DFT results

Formula & Space group & Case & Theory & Remark & Result & measured \\
\hline
gallium indium nitride GaIn$_{5}$N$_{6}$ & P3m1, #156 & +1.5% biaxial strain in the (11-20) plane & PBE & - & unit-cell parameter a 3.553 Å; c lattice constant 17.42 Å; ρ 6.432 g/cm³; average distance from each atom to its closest neighbor 2.136 Å; d$_{min}$(In–first shell) 2.171 Å; longest center-to-vertex distance in the In coordination polyhedron 2.226 Å & - \\
ordered YGa$_{0.5}$In$_{0.5}$N$_{2}$ & Cm, #8 & - & PET-OMAD-S+D3(BJ) (machine-learned potential) & - & mean atomic volume 13 A^3/atom & - \\
ordered Cd$_{0.5}$Zn$_{0.5}$S & P3m1, #156 & -1.2% uniaxial strain along [0001] & PBEsol & - & E(ε) − E(0) 1.012 meV/atom; σ (uniaxial, tension positive) -1.154 GPa & - \\
lutetium scandium tantalum oxide LuScTa$_{2}$O$_{8}$ & P2, #3 & +1.6% biaxial strain in the (001) plane & PBE & - & longest center-to-vertex distance in the O coordination polyhedron 2.310 Å; strain along the (001) plane normal -1.324 % & - \\
Hf$_{4}$VCN$_{4}$ & R3m, #160 & - & PBE & doubtful & mean density of states in a window of roughly ±0.2 eV centred on E$_{F}$ 0.429 states/eV per atom; spin polarization near the Fermi level 8.95 %; largest on-site spin moment 0.189 μ_B & - \\
calcium zirconium oxide CaZrO$_{3}$ & P3m1, #156 & -1% biaxial strain in the (0001) plane & PBE & - & mean atomic volume 13 A^3/atom & unstrained CaZrO3 (Pm-3m): volume = 12.99 Å³/atom (diffraction) \\
Cd$_{2}$HgS$_{2}$Se & P3m1, #156 & -0.8% biaxial strain in the (0001) plane & PBE & - & strain along the (0001) plane normal 0.678 % & - \\
cadmium sulfide CdS & P6$_{3}$mc, #186 & - & PBEsol & - & orientationally averaged effective hole mass (harmonic average) 0.302 m0 & CdS (wurtzite, P63mc): hole mass = 0.8 m_e \\
barium lanthanum nickel sulfide BaLaNi$_{2}$S$_{6}$ & Fm-3m, #225 & - & PBEsol & - & ρ 5.251 g/cm³; average distance from each atom to its closest neighbor 2.450 Å; unit-cell parameter a 9.050 Å; average nearest-neighbor distance at the 12-coordinate Ba site 3.200 Å & - \\
Ru2AsO & Pmm2 & - & LDA & - & ρ 9.733 g/cm³; average distance from each atom to its closest neighbor 2.283 Å; unit-cell parameter a 2.815 Å; cell parameter along the b axis 3.105 Å; c lattice constant 5.720 Å; average nearest-neighbor distance at the 6-coordinate O site 2.259 Å & - \\
cobalt nickel oxide CoNi$_{3}$O$_{4}$ & Cmmm, #65 & - & PBE & - & longest center-to-vertex distance in the Co coordination polyhedron 2.145 Å & - \\
ordered SnS$_{1.25}$Se$_{0.75}$ & Cm, #8 & -0.5% biaxial strain in the (001) plane & PBEsol & doubtful & orientationally averaged effective hole mass (harmonic average) 0.550 m0 & - \\
ordered In$_{0.5}$Ga$_{0.5}$AlO$_{3}$ & Cm, #8 & +0.75% biaxial strain in the (010) plane & LDA & - & orientationally averaged effective hole mass (harmonic average) 2.901 m0; E(ε) − E(0) 1.350 meV/atom; average in-plane stress (tensile positive) 2.674 GPa & - \\
lead titanium tin oxide Pb$_{2}$TiSnO$_{6}$ & P4/mmm, #123 & - & MACE-MPA-0 (machine-learned potential) & without LO-TO splitting & maximum zone-center phonon frequency (no LO-TO splitting) 725 cm^-1 & - \\
PbGe$_{3}$Se$_{2}$Te$_{2}$ & C2/m, #12 & - & PBEsol & - & average nearest-neighbor distance at the 6-coordinate Pb site 3.054 Å & - \\
beta-GaSe & - & -1% biaxial strain in the (0001) plane & PBE+D3(BJ) & - & mean atomic volume 24 A^3/atom & unstrained GaSe (P63/mmc): volume = 24.13 Å³/atom (diffraction) \\
lead strontium tin oxide PbSrSn$_{2}$O$_{6}$ & Fm-3m, #225 & - & r2SCAN & - & lowest ω$_{opt}$(Γ) (< 0 if imaginary) -169.3 cm^-1 & - \\
AgHgPS$_{3}$ & Cc, #9 & - & PET-OMAD-S (machine-learned potential) & - & mean atomic volume 21 A^3/atom & - \\
L12 Pd$_{3}$Fe & - & - & BLYP & doubtful & average Fermi velocity 2.701 10⁵ m/s & - \\
potassium lanthanum titanium oxide KLaTi$_{2}$O$_{6}$ & P4/mmm, #123 & - & PBEsol & without LO-TO splitting & maximum zone-center phonon frequency (no LO-TO splitting) 736 cm^-1 & - \\
GeSnCSe & R3m, #160 & at 2 GPa & PBEsol & - & theoretical bandgap energy 0.0 eV & - \\
hafnium molybdenum oxide HfMoO$_{5}$ & Pmn2$_{1}$, #31 & - & HSE06@PBE & - & theoretical bandgap energy 2.4 eV & - \\
lead bromide PbBr$_{2}$ & - & 2D sheet & r2SCAN & - & conduction band minimum below the vacuum level 4.1 eV & - \\
TiSSe & - & 2D sheet & SCAN & - & ionisation energy 6.7 eV & - \\